Simulation summary

formula  symmetry  case  method  calculated widest band gap in the vicinity of the Fermi level [eV]  calculated E_LUMO − E_HOMO [eV]  experiment
CuInTe2  I-42d  Ag substituting for Cu, 1 in 8  HSE06  1.025  1.025  undoped CuInTe2 (I-42d): band gap = 0.98 eV